Simulation summary

Pb2CdI6 [P-31m, No. 162] by rev-vdW-DF2 → calculated E_g (direct) 2.488 eV
ilmenite-type ZnGeO3 by r2SCAN+D3(BJ)-ATM → calculated E_g (direct) 3.410 eV
MgTiN2 [R-3m, No. 166], under 4.5 GPa pressure by B3PW91 → calculated E_g (direct) 2.939 eV
MgC2 [P42/mnm, No. 136], (110) biaxial strain, ε = +0.8% by sX-LDA → calculated E_g (direct) 3.565 eV
cubic AlN [F-43m, No. 216], under 8 GPa pressure by DFT-HSE06 → calculated E_g (direct) 5.919 eV; vs experiment: AlN (F-43m): smallest direct gap = 5.93 eV (film, spectroscopic ellipsometry)
BeZn3Se2Te2 [Pmm2, No. 25] by vdW-DF3-opt2 → calculated E_g (direct) 1.221 eV
Ca2PbBr6 [C2/m], +1.2% biaxial strain in the (001) plane by GW (G₀W₀@PBE) → calculated E_g (direct) 5.002 eV
Li2YBiTe4 [P2/m, No. 10] by HISS+SOC → calculated E_g (direct) 1.498 eV
In5GaN6 [P31m] by HSE12+SOC → calculated E_g (direct) 1.370 eV
Y2O3 [Pbcn, No. 60] by DFT-HSE06 → calculated E_g (direct) 5.988 eV; vs experiment: Y2O3 (bixbyite, Ia-3): band gap = 5.5 eV
B2NP [I-42d] by DSH → calculated E_g (direct) 3.494 eV
AlGa3P4 [P3m1, No. 156], +5.4% [0001]/[1-100] shear strain by r2SCAN0 → calculated E_g (direct) 3.120 eV
β-Ga2O3 [C2/m, No. 12], (001) plane strained biaxially by -4.5%, remaining dimensions unchanged by DFT-r2SCAN → calculated E_g (direct) 3.672 eV; vs experiment: unstrained Ga2O3 (β, C2/m): smallest direct gap = 4.9 eV (ARPES)
NaAuO2 [C2/m, No. 12] by DFT-HSE06 → calculated E_g (direct) 3.378 eV
AlB2N3 [P3m1, No. 156], +1% uniaxial deformation along [11-20], cell otherwise fixed by DFT-HSE06 → calculated E_g (direct) 5.734 eV
chalcopyrite MgGeAs2 by DFT-HSE06 → calculated E_g (direct) 1.541 eV
Ge3Ga3Sb3SeS2 [P31m] by HISS → calculated E_g (direct) 1.087 eV
Sr2AgAs [R-3m, No. 166] by DFT-HSE06 → calculated E_g (direct) 1.024 eV, harmonic mean of the directional hole effective masses 1.043 m_0
Na2Cd2F4BrCl [I4mm] by DFT-HSE06 → calculated E_g (direct) 4.348 eV
cubic Cu3N, under uniaxial strain of +1.5% in the [111] direction by CAM-B3LYP → calculated E_g (direct) 4.381 eV, elastic strain energy 0.630 meV per atom, axial stress under uniaxial loading (tensile positive) 0.967 GPa; vs experiment: Cu3N (Pm-3m): smallest direct gap = 2.15 eV (film, direct, activated reactive evaporation)
YAlSbAsO8 [I-4m2, No. 119] by HISS → calculated E_g (direct) 4.535 eV
zinc-blende ZnSe, (110) biaxial strain, ε = +1% by DFT-HSE06 → calculated E_g (direct) 2.310 eV; vs experiment: unstrained ZnSe (sphalerite, F-43m): band gap = 2.58 eV (at Γ)
Ca4H6BrCl [C2/m, No. 12], (010) biaxial strain, ε = +1.5% by DFT-r2SCAN → calculated E_g (direct) 2.395 eV
Cd2Zn3Se3Te2 [R3m, No. 160], (11-20) plane strained biaxially by +1%, remaining dimensions unchanged by HISS+SOC → calculated E_g (direct) 0.888 eV, elastic strain energy 2.127 meV per atom, mean in-plane stress (negative in compression) 1.231 GPa